In experiments on Pb0.8Sn0.2S (alloy, Pnma), the band gap is 1.22 eV (295 K, diffuse reflectance). r²SCAN gives Pb4S5Sn in #166 a computed band gap of 0.27 eV.
r2SCAN+D3(BJ) gives NbS8TaVW in #25 a computed band gap of 0.00 eV.
HSE gives a (100) film of Ta4N5 (about 14 Å thick, with C for the outermost N) a computed band gap of 0.00 eV.
HSE gives the (001) surface of BeP2 in P41212 (12.7 Å film) a computed band gap of 2.13 eV.
HSE gives a GeSi5W3(110) slab in #107 (6.8 Å slab) a computed band gap of 0.00 eV.
HSE gives C3TaVW in #156 a computed band gap of 0.00 eV.
r²SCAN gives Pt2ScY in #225 a computed band gap of 0.00 eV.
HISS gives the (10-10) surface of Cu2Al in P-3m1 (7.1 Å film) a computed band gap of 0.00 eV.
HSE gives AsIn3P2 in #186 a computed band gap of 1.08 eV.
In the lab, BCo3 (Pnma) shows a band gap of 0 eV (a metal, no gap). SCAN+rVV10 predicts that BCo3 in #62 has a computed band gap of 0.00 eV.
LDA gives the (100) surface of Cs2MgCl4 in I4/mmm (10.1 Å film) a computed band gap of 4.48 eV.
HSE predicts that Ni2ZnSn3Pb in Cm has a computed band gap of 0.00 eV.